[BEEF-vdW] Ge1 Ir4 Sc2 Sn1 (P4/nmm), 2/2 superlattice (remark: doubtful: it includes the strain energy of another functional's geometry): formation energy from the elements = -0.67 eV per atom
[EAM (force field)] Au1 Cu1 Ti1 (P6/mmm), 2/2 superlattice: mean atomic volume = 16.3 Å^3/atom
[r2SCAN meta-GGA] Al2 Ga2 S1 Se3 Te2 (Cm), 1/1 superlattice: mh* (harmonic average over directions) = 0.586 m0
[GGA-PBEsol] Al1 Ga2 Ir2 La2 (Cm): density of states within about 0.4 eV of the Fermi energy = 0.575 states/eV per atom
[r2SCAN meta-GGA] TaVIr2 (P4/mmm), 2 + 2 superlattice: mean atomic volume = 14.8 Å^3/atom
[GGA-PBEsol] Ag2 Pd3 Sb1 (Cmmm) (remark: doubtful: it relaxed to a cell whose proportions differ from the given one's by over 8%): calculated band gap Eg = 0.00 eV
[HSE06 hybrid DFT] Mg3 S1 Se1 Te2 Zn1 (Pmm2), 1/1 superlattice: mh* (harmonic average over directions) = 0.571 m0
[r2SCAN meta-GGA] C2 Ga1 In1 V4 (P-3m1), 2/2 superlattice: density of states within about 0.4 eV of the Fermi energy = 0.608 states/eV per atom
[PBEsol+DMFT] Al1 Nb1 (I4_1/amd): calculated band gap Eg = 0.00 eV
[TASK] Cs2CaMgSb2 (P-4m2): calculated band gap Eg = 2.83 eV
[r2SCAN meta-GGA] CdHgAs4 (F222): density of states within about 0.4 eV of the Fermi energy = 0.087 states/eV per atom
[PET-OMat-S (machine-learned potential)] MnCo2 (Fmmm): Hill-averaged shear modulus GH = 53.01 GPa, Young's modulus (Voigt–Reuss–Hill average) = 139.0 GPa, highest phonon frequency at q = 0 for the cell used in the calculation = 265.7 cm-1, νH = 0.311, polycrystalline longitudinal sound velocity = 4.775 km s⁻¹, isotropic aggregate VS = 2.499 km s⁻¹
[DFT-LDA] Ba1 O1 Sn1 Sr2 (P4/mmm) (remark: doubtful: it includes the strain energy of another functional's geometry): formation energy from the elements = -1.75 eV per atom
[PET-MAD-S 1.6 (machine-learned potential)] Ag2 Au1 (P-3m1): mean atomic volume = 17.5 Å^3/atom
[r2SCAN meta-GGA] As2 Cr1 (P6_3/mmc): mean atomic volume = 17.2 Å^3/atom
[HSE06 hybrid DFT] In1 N2 Sc1 (P-42_1m), 2/2 superlattice: mass density = 5.007 g/cm^3, average nearest-neighbor distance = 2.093 Å, a-axis lattice constant = 5.934 Å, c = 7.073 Å, mean separation ⟨d⟩ between indium and its 4 closest neighbors = 2.164 Å, mean separation ⟨d⟩ between scandium and its 4 closest neighbors = 2.101 Å
[DFT-LDA] Pb2 S1 Se1 (P4/mmm), 1/1 superlattice: Hill-averaged shear modulus GH = 33.75 GPa, Young's modulus (Voigt–Reuss–Hill average) = 85.61 GPa, νH = 0.268, polycrystalline longitudinal sound velocity = 3.577 km s⁻¹, isotropic aggregate VS = 2.013 km s⁻¹, Debye temperature derived from elastic moduli = 224.6 K
[HSE06 hybrid DFT] Ni2 Si2 Ti1 (I4/mmm): calculated band gap Eg = 0.00 eV
[HSE06+D3] GeP, sheet, two layers, parallel, P over P: calculated Eg^dir = 2.741 eV, interlayer binding energy of the bilayer = 0.139 J/m²
[MS0] Ir3Ni2 (R-3m): calculated band gap Eg = 0.00 eV
[HSE06 hybrid DFT] Te2 Ti1 Zr1 (P-6m2), 1/1 superlattice: calculated band gap Eg = 0.00 eV
[HISS] NbS2 (R3m): density of states within about 0.4 eV of the Fermi energy = 0.486 states/eV per atom
[evGW@r2SCAN] Mg3 S4 Zn1 (P-43m): calculated band gap Eg = 5.25 eV
[rigid-ion Morse (force field)] O4 Si1 Zr1 (I4_1/amd): mean atomic volume = 10.9 Å^3/atom [experiment: volume 10.90 Å³/atom (diffraction)]